Simulation summary

## Nb [Im-3m], -0.8% biaxial strain in the (110) plane
HSE06 results
V/N: 17.8 Å³ per atom
experiment: unstrained Nb (Im-3m): volume 18.56 Å³/atom (diffraction)

## Rb2ScAlF4Cl4 [I4/mmm]
PET-MAD-S 1.6 (machine-learned potential) results
V/N: 21.1 Å³ per atom

## CaCN2 [P63/mmc]
r2SCAN results
V/N: 14.6 Å³ per atom
experiment: CaCN2 (R-3m): volume 14.54 Å³/atom (diffraction)

## Ag₄Mg₂Sr [I4/mmm], ε_[110] = +1%, uniaxial
PBEsol results
V/N: 20.7 Å³ per atom

## Al₂Au₂Ba [C2/m], under 0.5 GPa pressure
MS2 results
V/N: 22.8 Å³ per atom

## HfN₈Si₅ [I-4]
vdW-DF3-opt2 results
V/N: 10.6 Å³ per atom

## stannite Cu₂GeSe₄Zn
PET-OMAD-S (machine-learned potential) results
V/N: 21.4 Å³ per atom
experiment: volume 21.73 Å³/atom (diffraction)

## Al₄As₄GaSb [I-4m2]
GFN1-xTB (tight binding) results
V/N: 22.9 Å³ per atom

## bixbyite In2O3 [Ia-3]
SevenNet-l3i5 (machine-learned potential) results
V/N: 13.7 Å³ per atom
experiment: volume 12.94 Å³/atom (diffraction)

## BiNNiO [P4/nmm], under 6 GPa pressure
N12 results
V/N: 12.5 Å³ per atom

## In₃LaMgPt [Pmma], biaxially strained by -4.5% in the (001) plane
r2SCAN results
V/N: 22.1 Å³ per atom

## GaLaO₃ [Pm-3m]
MACE-MPA-0 (machine-learned potential) results
V/N: 12.0 Å³ per atom
experiment: GaLaO3 (Pnma): volume 11.78 Å³/atom (diffraction)

## CrIr₇ [Fm-3m], biaxially strained by +1.5% in the (111) plane
r2SCAN results
V/N: 14.4 Å³ per atom

## Cu₃MnNiPd₄ [Fmm2], under 6 GPa pressure
MACE-MPA-0 (machine-learned potential) results
V/N: 13.2 Å³ per atom

## Ta4ReWMnFe [Pmm2]
PBEsol results
V/N: 15.1 Å³ per atom

## AlCuRu₂ [P4/mmm]
PET-OMat-S (machine-learned potential) results
V/N: 13.2 Å³ per atom

## Ag₂Al₆MoNi [Amm2], ε_[100] = -1%, uniaxial
r2SCAN results
V/N: 14.8 Å³ per atom

## SrPd2O6 [P-31m]
PBEsol results
V/N: 13.7 Å³ per atom

## CO2 [P42/mnm], at 6 GPa
rVV10 results
V/N: 10.7 Å³ per atom
experiment: CO2 (Pa-3) at ambient pressure: volume 14.82 Å³/atom (150 K, diffraction)

## Ba₂IrO₄ [I4/mmm]
PBEsol results
V/N: 14.9 Å³ per atom

## CuPb₄Se₂Te₃ [I4mm]
PBEsol results
V/N: 28.6 Å³ per atom

## STi₂Zr [Cmcm]
HSE06 results
V/N: 16.1 Å³ per atom

## As₄MgSe₈ [C2/m]
rev-vdW-DF2 results
V/N: 25.1 Å³ per atom

## C₆H₁₈SSi₂ [C2/c], under 2 GPa pressure
r²SCAN+rVV10 results
V/N: 8.4 Å³ per atom
experiment: C6H18SSi2 (C2/c) at ambient pressure: volume 10.43 Å³/atom (100 K, diffraction)